Calculated properties

Compound, Symmetry, System, Method, Remark, Top optical phonon [cm⁻¹], observed
laitakarite (Bi4Se3), R-3m, -, vdW-DF-cx, without LO-TO splitting, 162, -
Sr2Au4ZnAgAl4, C2/m, at 2 GPa, r2SCAN, without LO-TO splitting, 311, -
15R-silicon carbide, -, uniaxial strain ε = -1.6% along [11-20], r2SCAN, without LO-TO splitting, 952, "unstrained SiC (15R, R3m): highest zone-centre phonon 965 cm⁻¹ (Raman)"
InGa2BP4, R3m, "(0001) biaxial strain, ε = +1%", PBEsol, without LO-TO splitting, 708, -
Ti2RhSi2, P4/mbm, -, PBEsol, without LO-TO splitting, 465, -
WRu2Ni, P4/mmm, +1% uniaxial strain along [001], r2SCAN, without LO-TO splitting, 234, -
antiperovskite La3AlC, -, -, PBEsol, without LO-TO splitting, 138, -
InAl3N3As, P3m1, -, PBEsol, without LO-TO splitting, 721, -
YCu2Pb, Fm-3m, -, PBEsol, without LO-TO splitting, 168, -
MgHg7SSe7, P3m1, -, r2SCAN, without LO-TO splitting, 289, -
LaPtI, P-3m1, +2.25% biaxial strain in the (0001) plane, rVV10, without LO-TO splitting, 156, -
BaCaAu2P2, P-3m1, -, r2SCAN, without LO-TO splitting, 212, -
N2SeS2O2, C2/c, at 1 GPa, rVV10, without LO-TO splitting, 1118, -
Mg3CdTe4, P-4m2, -, PBEsol, without LO-TO splitting, 279, -
Mo2Ni4Al3Ga3, I4/mmm, -, MACE-MPA-0 (machine-learned potential), without LO-TO splitting, 302, -
Hg4ZnS4Te, Imm2, -, PET-MAD-S 1.6 (machine-learned potential), without LO-TO splitting, 271, -
chalcopyrite CuInSe2, I-42d, at 2 GPa, r2SCAN, without LO-TO splitting, 222, CuInSe2 (I-42d) at ambient pressure: highest zone-centre phonon 212 cm⁻¹ (unpolarised far-infrared reflectivity)
BaPdAgIn, R3m, -, PBEsol, without LO-TO splitting, 170, -
HfMnRuRh, F-43m, -, PET-OMat-S (machine-learned potential), without LO-TO splitting, 190, -
GeSi3C6, Cm, at 10 GPa, PBEsol, without LO-TO splitting, 1116, -
ZrScAg8, P4/m, -, HSE06, without LO-TO splitting, 208, -
NaAlSnS4, I-4, -, PBEsol, without LO-TO splitting, 455, -
In3Al2As5, R3m, uniaxial strain ε = +4.5% along [0001], r2SCAN, without LO-TO splitting, 345, -
zinc sulfide, P3m1, "(10-10) biaxial strain, ε = +1%", PET-MAD-S 1.6 (machine-learned potential), without LO-TO splitting, 338, "unstrained ZnS (F-43m): highest zone-centre phonon 277.5 cm⁻¹ (16 K, Raman scattering)"
layered perovskite Rb2MgF4, -, uniaxial strain ε = +3% along [100], MACE-MPA-0 (machine-learned potential), without LO-TO splitting, 415, -
BaEu3Zn2, P4mm, -, r2SCAN, without LO-TO splitting, 119, -
Ir3Ga2Al, P4/mmm, -, BEEF-vdW, without LO-TO splitting, 363, -
BaCrF6, R-3m, -, PBEsol, without LO-TO splitting, 604, -
VRh3, Pm-3m, uniaxial strain ε = +2.4% along [001], PET-MAD-S 1.6 (machine-learned potential), without LO-TO splitting, 234, -
PdSn, P63/mmc, -, rVV10, without LO-TO splitting, 197, -
Hf2Pd3Ag, P4mm, -, MACE-MPA-0 (machine-learned potential), without LO-TO splitting, 179, -
Ni3Rh, Pm-3m, -, r2SCAN, without LO-TO splitting, 265, -